Hf2WPd in P4/mmm, +4.5% uniaxial strain along [110]
functional: r²SCAN
mean transverse strain: -1.332 %

orthorhombic GeGa2O4 in #40, biaxial ε∥ = -1%, (010) plane
functional: r²SCAN
lowest optical phonon at the zone centre (negative if imaginary): 32.01 cm⁻¹
mean electronic relative permittivity: 3.565
long-wavelength refractive index (mean over directions): 1.888

Cu2ZnSnS4 in P-42m, -1.2% biaxial strain in the (001) plane
functional: PBEsol
density of states within about 0.2 eV of the Fermi level: 0.068 states/eV per atom
energy relative to the unstrained cell: 1.546 meV/atom
mean in-plane stress, positive in tension: -1.083 GPa

zinc-blende BAs
functional: LDA
volume: 13.3 Å³/atom
lab value: volume = 13.63 Å³/atom (diffraction)

ZrTi2S3Se3 in P3m1
functional: LDA
remark: doubtful: it includes the strain energy of another functional's geometry
formation energy: -1.35 eV/atom

orthorhombic Pt-Cd compound Pt5Cd in #65
functional: PBEsol
lowest optical phonon at the zone centre (negative if imaginary): 94.67 cm⁻¹

trigonal Hf2ZrSSe5 in #156
functional: r²SCAN+rVV10
remark: without LO-TO splitting
highest zone-center phonon: 319 cm-1

monoclinic ordered ZnS0.4Se0.2Te0.4 in #8, biaxial ε∥ = -1%, (001) plane
functional: LDA
calculated smallest direct gap: 0.921 eV

ScZrInGa in P4mm
functional: PBEsol
resistivity at 300 K: 33.8 μΩ cm

tetragonal Nb-V-Au compound NbVAu2 in #123
functional: optPBE-vdW
remark: without LO-TO splitting
highest zone-center phonon: 193 cm-1

cubic Sr6ZrO8 (strontium zirconium oxide) in #225, under uniaxial strain of +1.5% in the [111] direction
functional: LDA
calculated smallest direct gap: 3.611 eV

As4SiS8 in F-43m, at 0.5 GPa
functional: PBEsol
lowest optical phonon at the zone centre (negative if imaginary): 64.07 cm⁻¹
mean electronic relative permittivity: 11.43
long-wavelength refractive index (mean over directions): 3.381
birefringence (extraordinary less ordinary index): 0.000